| Formula | Symmetry | Case | Functional | Remark | Result | experiment |
|---|---|---|---|---|---|---|
| PdTiF8 | C2 | - | DFT-HSE06 | - | theoretical E_gap 3.52 eV | - |
| Y3Sb5O12 | I-43m | - | DFT-r2SCAN | - | shear modulus G 47 GPa; Young's modulus (Y) 116 GPa | - |
| Cu3ScO6 | C2/m | - | r²SCAN+U+rVV10 | - | magnetic moment per atom 0.00 Bohr magnetons per atom | - |
| ZnInO5P | C2/c, monoclinic | - | r²SCAN+rVV10 | - | density ρ 5.08 g/cm3; ΔE vs. competing phases 33 meV/atom; cohesive energy Ec 4.88 eV per atom | - |
| SnHfS3 | Pnma, orthorhombic | - | r²SCAN+rVV10 | - | ΔHf -1.25 eV per atom | - |
| ZnIn2GeN4 | I-4 | - | r²SCAN+rVV10 | - | density ρ 6.66 g/cm3; ΔE vs. competing phases 33 meV/atom; cohesive energy Ec 4.02 eV per atom | - |
| VAg2CsSe3S | C2, monoclinic | - | DFT-r2SCAN | - | density ρ 4.87 g/cm3; ΔE vs. competing phases 41 meV/atom; cohesive energy Ec 3.43 eV per atom | - |
| La2O2Te | I4/mmm | - | r²SCAN+rVV10 | - | magnetic moment per atom 0.00 Bohr magnetons per atom | - |
| Sr6ScAlB6O18 | R-3, rhombohedral | - | DFT-r2SCAN | - | density ρ 4.19 g/cm3; ΔE vs. competing phases -17 meV/atom; cohesive energy Ec 6.48 eV per atom | - |
| W2Nb3Si3C (021) | C2/m, monoclinic | - | r²SCAN+rVV10 | - | E_surf 2.59 J m⁻² | - |
| Sn2SbTe | R-3m, rhombohedral | - | r²SCAN+rVV10 | - | bulk modulus B0 34 GPa | - |
| GaMg2NaTe4 (210) | Pc, monoclinic | - | r²SCAN+rVV10 | - | E_surf 0.35 J m⁻² | - |
| TiHfMg2O6 | R3, rhombohedral | - | DFT-HSE06 | - | theoretical E_gap 5.55 eV | - |
| Mo3AgO10 | Pnna, orthorhombic | - | r²SCAN+U | the magnetic order is undecided | maximum atomic magnetic moment μ_max 0.49 Bohr magnetons; magnetic polarization J 0.04 T; energy of the lowest non-ferromagnetic order relative to the ferromagnetic state 1 meV per magnetic atom | - |
| HfTi2Al | Cmcm | (010) surface | DFT-r2SCAN | - | WF 4.11 eV | - |
| MnSrSiO5 | P-1, triclinic | - | DFT-r2SCAN | - | theoretical E_gap 1.74 eV | - |
| pseudobrookite-type Ti2FeO5 | - | - | r²SCAN+U | - | average volume per atom 11.6 Å^3/atom | volume 11.62 Å³/atom (diffraction) |
| BeZrTa2N4 | P2/m | - | DFT-r2SCAN | - | average volume per atom 10.4 Å^3/atom | - |
| TiP2O6F2 | P-3m1, trigonal | - | r²SCAN+D4 | - | average volume per atom 12.7 Å^3/atom | - |
| Tc2V2Si (103) | I4/mmm, tetragonal | - | DFT-r2SCAN | - | WF 4.25 eV | - |
| HfSr2O4 | P4_2/ncm, tetragonal | - | DFT-HSE06 | - | theoretical E_gap 5.42 eV | - |
| In31IrSb32 | C2, monoclinic | - | r²SCAN+rVV10 | - | average volume per atom 34.4 Å^3/atom | - |
| orthorhombic MgSiN2 (100) | Pna2_1, orthorhombic | - | band alignment in G0W0 (on r²SCAN's bands) | - | ionisation potential of the most stable crystal face from one-shot GW 7.05 eV; G0W0 electron affinity of the most stable surface 0.73 eV | - |
| La11Ba | P-3m1, trigonal | - | r²SCAN+rVV10 | - | density ρ 5.97 g/cm3; ΔE vs. competing phases 10 meV/atom; cohesive energy Ec 4.06 eV per atom; total DOS at the Fermi energy 0.96 per eV per atom | - |